Computed values

HISS run on AlGaP2Te4Se4 [P1], +1% uniaxial strain along [100] (remark: doubtful) finished: hole conductivity effective mass (directional harmonic mean) = 0.527 m_e
r2SCAN-L run on AlMgYLa [P4mm, #99], in the unit cell of LaYAgAl (remark: doubtful: the cell isn't fully relaxed) finished: calculated band gap Eg = 0.00 eV
PET-OMat-S (machine-learned potential) run on Zn2Cd2STe3 [R3m, #160] finished: bulk modulus K = 40 GPa
GGA-PBEsol run on Ti2TaO6 [P312, #149] finished: mean atomic volume = 10.7 A^3/atom
mBEEF run on Ni5Mn [P-62m, #189], (0001) biaxial strain, ε = -0.75% finished: magnetization M = 1.15 μB/atom
MACE-MPA-0 (machine-learned potential) run on CdZn2SeTe2 [P3m1], +1.5% uniaxial strain along [11-20] finished: energy relative to the unstrained structure = 0.949 meV/atom, uniaxial stress (+ tensile, − compressive) = 0.669 GPa
AM05 run on W4Nb2TaTi [C2/m, #12] finished: electronic DOS in a window of about ±0.2 eV centered on the Fermi energy = 0.992 states/eV per atom
MACE-MPA-0 (machine-learned potential) run on MnBeO2 [I-42d, #122], in the unit cell of BeMgO2 finished: elastic modulus C44 = 71.75 GPa, Poisson's ratio (Voigt–Reuss–Hill average) = 0.412, aggregate compressional wave velocity VP = 7.116 km s⁻¹, vt (polycrystal) = 2.758 km s⁻¹, Debye temperature (elastic) = 442.1 K
SevenNet-0 (machine-learned potential) run on NbScCaBaO6 [R3, #146] finished: formation energy = -3.09 eV per atom
LDA run on Zn3Co2Mn [Cmmm, #65] finished: magnetization M = 0.84 μB/atom
LDA run on NaHg2GaS4 [P1] (remark: doubtful: it includes the strain energy of another functional's geometry) finished: relative energy vs. I-42m ordering = 25.66 meV/atom
rev-vdW-DF2 run on Pt2Ti2Se5Te3 [P3m1, #156] finished: mean atomic volume = 23.3 A^3/atom
rVV10 run on C6H6In2F2S4 [P-1, #2], pressurized to 1 GPa finished: effective mass of electrons = 0.69 m_e
DD-RSH-CAM run on GaY3O6 [Cmc21, #36], pressurized to 10 GPa finished: calculated band gap Eg = 6.95 eV; vs experimental value: GaY3O6 (Cmc21) at ambient pressure: band gap = 5.49 eV (powder, UV-visible absorption)
r²SCAN run on Fe2CdO4 [Imma, #74] finished: magnetization M = 0.00 μB/atom
MACE-MPA-0 (machine-learned potential) run on Ta4WCrZr2C8 [P-1, #2], (001) biaxial strain, ε = -1.5% finished: energy relative to the unstrained structure = 10.50 meV/atom, mean biaxial stress (tension positive) = -10.24 GPa